Computed values

With MACE-MPA-0 (machine-learned potential), we obtain for KLaTi2O6 (P4/mmm) an atomic volume of 12 Å³/atom. Calculations on tetragonal AgCuIn₂Se₂S₂ (P4̄, #81) (SL with (m, n) = (2, 2)) with PBE yield an atomic volume of 25 Å³/atom. Experimentally, Li (P63/mmc) has a volume of 21.34 Å³/atom (78 K, diffraction). Calculations on hexagonal close-packed elemental lithium with PBEsol yield an atomic volume of 20 Å³/atom. In experiments on GaAs (F-43m), the volume is 22.59 Å³/atom (diffraction). With PBEsol, we obtain for wurtzite gallium monoarsenide (P6₃mc, #186) an atomic volume of 23 Å³/atom. With GFN1-xTB (tight binding), we obtain for NbMoSe4 (P-6m2) an atomic volume of 19 Å³/atom. Calculations on orthorhombic ordered Mg₀.₅Zn₀.₅Se (Pmc2₁, #26) (SL with (m, n) = (3, 3)) with PET-OMat-S (machine-learned potential) yield an atomic volume of 25 Å³/atom. With MACE-MPA-0+D3(BJ) (machine-learned potential), we obtain for trigonal ordered In₀.₇₅Ga₀.₂₅Te₀.₅Se₀.₂₅S₀.₂₅ (P3m1, #156) (SL with (m, n) = (1, 1)) an atomic volume of 30 Å³/atom. As measured, CdHgO2 (C2/m) has a volume of 15.04 Å³/atom (diffraction). Calculations on CdHgO2 (P3m1) with PBEsol yield an atomic volume of 17 Å³/atom. Calculations on HfTiSiGe (Pm) with PBEsol yield an atomic volume of 16 Å³/atom. Calculations on monoclinic ordered Ga₀.₅Al₀.₂₅In₀.₂₅As₀.₅Sb₀.₅ (Pm, #6) (SL with (m, n) = (3, 3)) with PBEsol yield an atomic volume of 27 Å³/atom. Calculations on trigonal SnPbSi₂Ge₄ (P3m1, #156) (SL with (m, n) = (2, 2)) with PBEsol yield an atomic volume of 25 Å³/atom. Calculations on trigonal ordered Al₀.₅Ga₀.₅P (P3m1, #156) (SL with (m, n) = (4, 4)) with GFN1-xTB (tight binding) yield an atomic volume of 22 Å³/atom. Experimentally, BaFI (P4/nmm) has a volume of 28.74 Å³/atom (diffraction). With r2SCAN, we obtain for PbFCl-type BaFI an atomic volume of 29 Å³/atom. Calculations on Ti4CoNiCu2 (P21/m) (2 + 2 superlattice) with PBE yield an atomic volume of 14 Å³/atom. With PBEsol, we obtain for orthorhombic NiPdGe₂ (Pmn2₁, #31) (SL with (m, n) = (2, 2)) an atomic volume of 15 Å³/atom. With PBE, we obtain for orthorhombic NiIr (Pmmm, #47) (SL with (m, n) = (3, 3)) an atomic volume of 13 Å³/atom. When Ni3S2 (R32) is measured, the volume is 13.60 Å³/atom (diffraction). With LDA, we obtain for Ni3S2 (R32) an atomic volume of 12 Å³/atom. With r2SCAN, we obtain for orthorhombic ordered PdSn₀.₅Ge₀.₅ (Pmn2₁, #31) an atomic volume of 18 Å³/atom. With PBEsol, we obtain for rhombohedral ordered Hg₀.₅Zn₀.₅S₀.₅Se₀.₅ (R3m, #160) an atomic volume of 24 Å³/atom. Calculations on trigonal Al₂NP (P3m1, #156) with PET-MAD-S 1.6 (machine-learned potential) yield an atomic volume of 15 Å³/atom. With PBEsol, we obtain for orthorhombic ordered PdSi₀.₅Ge₀.₅ (Pmc2₁, #26) (SL with (m, n) = (1, 1)) an atomic volume of 15 Å³/atom. With LDA, we obtain for 3R-MoSSe (R3m, #160) an atomic volume of 18 Å³/atom. Calculations on In2GaP2As (Imm2) with PBE yield an atomic volume of 25 Å³/atom. Calculations on SnPbSi2CGe3 (Pm) (2 + 2 superlattice) with r2SCAN yield an atomic volume of 23 Å³/atom. Calculations on orthorhombic ordered In₀.₅Ga₀.₅As₀.₅P₀.₅ (Pmm2, #25) (SL with (m, n) = (3, 3)) with GFN1-xTB (tight binding) yield an atomic volume of 25 Å³/atom. Measurements on ZrN (Fm-3m) find a volume of 11.99 Å³/atom (diffraction). With PBEsol, we obtain for hexagonal zirconium(III) nitride (P6₃/mmc, #194) an atomic volume of 12 Å³/atom. With r2SCAN, we obtain for rhombohedral ordered LiTa₀.₅Nb₀.₅O₃ (R3, #146) an atomic volume of 11 Å³/atom. Calculations on tetragonal MgInNb₆ (P4̄m2, #115) (SL with (m, n) = (2, 2)) with PET-MAD-S 1.6 (machine-learned potential) yield an atomic volume of 19 Å³/atom. Calculations on Ag2AlGaTe4 (P3m1) (1 + 1 superlattice) with PBEsol yield an atomic volume of 30 Å³/atom. With r2SCAN, we obtain for orthorhombic YTaSiGe (Pmc2₁, #26) (SL with (m, n) = (1, 1)) an atomic volume of 18 Å³/atom. With LDA, we obtain for tetragonal ordered Sn₀.₂₅Si₀.₅Ge₀.₂₅O₂ (P4̄m2, #115) (SL with (m, n) = (1, 1)) an atomic volume of 21 Å³/atom. With PBE, we obtain for tetragonal CoCu (P4/mmm, #123) (SL with (m, n) = (1, 1)) an atomic volume of 11 Å³/atom.